HfW3Se8 [P1] by GFN1-xTB (tight binding) (remark: without LO-TO splitting) -> highest-frequency Γ mode without LO–TO splitting 261 1/cm
ZnSiN2 [R3m], +0.8% biaxial strain in the (0001) plane by PBE+D3(BJ) (remark: without LO-TO splitting) -> highest-frequency Γ mode without LO–TO splitting 997 1/cm
Mg2Cd [Fm-3m] by vdW-DF2 (remark: without LO-TO splitting) -> highest-frequency Γ mode without LO–TO splitting 189 1/cm
zinc blende CdTe, under +4.5% shear between [110] and [001] by Stillinger-Weber (force field) (remark: without LO-TO splitting) -> highest-frequency Γ mode without LO–TO splitting 170 1/cm; vs experimental value: unstrained CdTe (F-43m): highest zone-centre phonon = 141 cm⁻¹ (Raman scattering)
Cs2Sn4Cl5Br5 [Cm] by DFT (PBE) (remark: without LO-TO splitting) -> highest-frequency Γ mode without LO–TO splitting 227 1/cm
LiBiO3 [R-3c] by DFT (PBE) (remark: without LO-TO splitting) -> highest-frequency Γ mode without LO–TO splitting 585 1/cm
TaWMoN3 [R3], +1.5% (0001) biaxial strain, out-of-plane dimension fixed by DFT (PBE) (remark: without LO-TO splitting) -> highest-frequency Γ mode without LO–TO splitting 512 1/cm
MgBe2N2 [P-3m1] by r2SCAN+D4 (remark: without LO-TO splitting) -> highest-frequency Γ mode without LO–TO splitting 818 1/cm
LaGeAlTiO6 [F-43m] by DFT (PBEsol) (remark: without LO-TO splitting) -> highest-frequency Γ mode without LO–TO splitting 837 1/cm
TiGeO4 [F-43m], under 6 GPa by DFT (PBEsol) (remark: without LO-TO splitting) -> highest-frequency Γ mode without LO–TO splitting 1121 1/cm
Al2SeS [P-3m1] by DFT-LDA (remark: without LO-TO splitting) -> highest-frequency Γ mode without LO–TO splitting 481 1/cm
NbRu2Al [P4/mmm] by PET-OMAD-S (machine-learned potential) (remark: without LO-TO splitting) -> highest-frequency Γ mode without LO–TO splitting 378 1/cm